Calculated properties

Calculations on AgGa₂SbTe₂ [Cmc2₁] with HSE06 with spin-orbit coupling yield a band gap with spin-orbit coupling in HSE06 of 0.60 eV, a spin splitting at the valence edge in HSE06 of 0.000 meV, a Rashba coefficient of the valence edge in HSE06 of 0.20 eV Å, a share of the valence edge's spins on one axis in HSE06 of 92 %, an overall share of the valence edge's spins on one axis in HSE06 of 88 % and a spin splitting at the conduction edge in HSE06 of 0.000 meV.
With HSE06 with spin-orbit coupling, we obtain for PtSnSe [Pca2₁] a band gap with spin-orbit coupling in HSE06 of 0.71 eV, a spin splitting at the valence edge in HSE06 of 41 meV, a spin splitting at the conduction edge in HSE06 of 69 meV, a valley splitting of the valence edge in HSE06 of 41 meV and an excess of the least direct gap over the band gap with spin-orbit coupling in HSE06 of 0.46 eV.
Calculations on PbLa₃BiO₄(SO₄)S₂ [Cc] with HSE06 with spin-orbit coupling yield a band gap with spin-orbit coupling in HSE06 of 0.96 eV, a spin splitting at the valence edge in HSE06 of 99 meV, a linear coefficient of the valence edge's spin splitting in HSE06 of 1.21 eV Å, a share of Rashba's pattern in the valence edge's spins in HSE06 of 80 %, a share of the valence edge's spins on one axis in HSE06 of 73 % and an overall share of the valence edge's spins on one axis in HSE06 of 71 %.
Measurements on Sb2Te2Se (alloy, R-3m) find a band gap of 0.38 eV (4.2 K, infrared transmission). Calculations on Sb₂Te₂Se [Cm] with HSE06 with spin-orbit coupling yield a band gap with spin-orbit coupling in HSE06 of 0.40 eV, a spin splitting at the valence edge in HSE06 of 38 meV, a spin splitting at the conduction edge in HSE06 of 1 meV, a Rashba coefficient of the conduction edge in HSE06 of 0.07 eV Å, a share of the conduction edge's spins on one axis in HSE06 of 85 % and an overall share of the conduction edge's spins on one axis in HSE06 of 85 %.